Calculated properties

cubic UO<sub>2</sub> by r2SCAN0 => a-axis lattice constant 5.460 Å; vs measured: a = 5.471 Å (fluorite)
marcasite-type FeSe<sub>2</sub> (space group Pnnm) by r2SCAN0 => ΔE<sub>f</sub> -0.21 eV atom⁻¹; vs measured: formation enthalpy = -108.7 kJ/mol, or -0.3755 eV/atom (powder, 298.15 K, assessed thermochemical data)
chalcopyrite CuGaSe2 (space group I-42d) by r2SCAN+rVV10 => a-axis lattice constant 5.583 Å, c-axis length 11.045 Å; vs measured: a = 5.618 Å
α-MoSi<sub>2</sub> by r2SCAN => B<sub>0</sub> 220 GPa; vs measured: bulk modulus = 191.8 GPa (tetragonal, sample density 5.991 g/cm3, about 96% dense)
B1 RbCl by PBEsol => calculated minimum direct band gap 4.89 eV; vs measured: band gap = 8.3 eV
B19 TiPt (space group Pmma) by revPBE => local spin moment on Ti 0.00 μB
blue vitriol (CuSO<sub>4</sub>·5H<sub>2</sub>O) by PBEsol => volume 8.6 Å3/atom; vs measured: volume = 8.72 Å³/atom (diffraction)
rutile NiF<sub>2</sub> (space group P4<sub>2</sub>/mnm) by BEEF-vdW, with its ensemble's spread => ΔE<sub>f</sub> -1.86 eV atom⁻¹; vs measured: formation enthalpy = -651.4 kJ/mol (298 K)
pyrite-type OsSe<sub>2</sub> by r2SCAN => volume 17.8 Å3/atom; vs measured: volume = 17.52 Å³/atom (diffraction)
fluorite-type LaH<sub>2</sub> (space group Fm-3m) by rVV10 => ΔE<sub>f</sub> -0.68 eV atom⁻¹; vs measured: formation enthalpy = -208 kJ/mol (roughly)
Cs2AgBiCl6 double perovskite (space group Fm-3m) by r2SCAN => a-axis lattice constant 10.827 Å; vs measured: a = 10.793 Å (cubic double perovskite, single crystal, 298 K, single-crystal X-ray diffraction)
ScAlO3 perovskite (space group Pnma) by MS2 => aggregate shear modulus 130 GPa, isotropic modulus of elasticity E 327 GPa, effective isotropic Poisson ratio 0.259, elastic stiffness constant C<sub>11</sub> 452 GPa, elastic stiffness constant C<sub>12</sub> 158 GPa, elastic stiffness constant C<sub>13</sub> 140 GPa; vs measured: shear modulus = 140 GPa (perovskite, isotropic aggregate value)
chalcopyrite CuFeS<sub>2</sub> by BLYP (remark: without LO-TO splitting) => highest-frequency Γ mode without LO–TO splitting 329 1/cm
CuNb<sub>3</sub>O<sub>8</sub> (space group P2<sub>1</sub>/c) by r2SCAN+D4 => ΔE<sub>f</sub> -2.62 eV atom⁻¹
filled skutterudite CeRu4P12 by vdW-DF2 => volume 17.0 Å3/atom
C15 NdPt<sub>2</sub> by r2SCAN-L => ΔE<sub>f</sub> -1.07 eV atom⁻¹; vs measured: formation enthalpy = -293.8 kJ/mol (powder, direct synthesis calorimetry)
B1 KBr by HSE06 => calculated energy gap 5.52 eV; vs measured: band gap = 7.4 eV (rock salt, mostly low-temperature values)
zinc blende AlAs (space group F-43m) by r2SCAN+rVV10 (remark: without LO-TO splitting) => highest-frequency Γ mode without LO–TO splitting 360 1/cm; vs measured: highest zone-centre phonon = 363 cm⁻¹ (zinc blende, Raman)
forsterite (Mg2SiO4) (space group Pnma) by r2SCAN+rVV10 => energy of cohesion 5.96 eV atom⁻¹
wurtzite BeO (space group P63mc) by B3LYP => ΔE<sub>f</sub> -3.09 eV atom⁻¹; vs measured: formation enthalpy = -611 kJ/mol (298 K)
NbSe3 (space group P21/m) by OFR2 => ΔE<sub>f</sub> -0.77 eV atom⁻¹
omeiite (OsAs<sub>2</sub>) (space group Pnnm), at the r²SCAN equilibrium geometry by DD-r2SCANH with spin-orbit coupling => calculated minimum direct band gap 1.27 eV
VOCl (space group Pmmn) by rev-vdW-DF2 (remark: in its own antiferromagnetic order) => net magnetic moment μ 0.00 Bohr magnetons per atom
Tl3AsSe3 (space group R3m) by PBE0 => calculated minimum direct band gap 2.01 eV; vs measured: band gap = 1.3 eV